Computed values

Formula & Space group & System & Theory & Remark & Result & experiment \\
\hline
Li₂FeZrF₈ & I-4 & - & PBE+U & - & formation energy -3.44 eV/atom & - \\
Cd3ZnS3Se & P3m1 & - & PBEsol & - & volume 24.0 Å³/atom & - \\
graphite (C) & P63/mmc & +3.38% shear strain between [1-100] and [11-20] & rVV10 & - & lowest optical phonon at the zone centre (negative if imaginary) 38.33 cm⁻¹ & - \\
Na₃Sr₂VO₆ & Fddd & - & PBE+U & - & formation energy -2.42 eV/atom & - \\
2H-tungsten(IV) sulfide & P6₃/mmc & - & LDA & without LO-TO splitting & highest zone-center phonon 441 cm-1 & highest zone-centre phonon = 438.3 cm⁻¹ (powder, 300 K, infrared reflectance) \\
platinum disulphide & P6₃mc & at the lattice parameters of SnS₂ & PBE+D3(BJ) & without LO-TO splitting & highest zone-center phonon 316 cm-1 & PtS2 (P-3m1): highest zone-centre phonon = 343 cm⁻¹ (film, Raman) \\
rock-salt HfN & Fm-3m & - & LDA & - & density of states within about 0.2 eV of the Fermi level 0.312 states/eV per atom; mean Fermi velocity 10.70 10⁵ m/s & - \\
ordered Cd₀.₅Zn₀.₅SnO₃ & R3 & R3 ordering, 50% unlike pairs & r2SCAN+rVV10 & - & calculated band gap 0.96 eV & - \\
ordered In₀.₅Ga₀.₃₇₅Al₀.₁₂₅N & P3m1 & (11-20) plane strained biaxially by -1.5%, remaining dimensions unchanged & r2SCAN & - & energy relative to the unstrained cell 7.824 meV/atom; mean in-plane stress, positive in tension -6.231 GPa & - \\
ordered In₀.₅Ga₀.₅ & Aem2 & +2.4% strain applied along the [001] axis & LDA & - & volume 23.2 Å³/atom & - \\
rocksalt zirconium(III) nitride & - & - & PBEsol & without LO-TO splitting & highest zone-center phonon 501 cm-1 & - \\
ordered PbZnSe₀.₅Te₁.₅ & R3m & - & PBEsol & - & hole mass (harmonic mean over directions) 0.543 m_e & - \\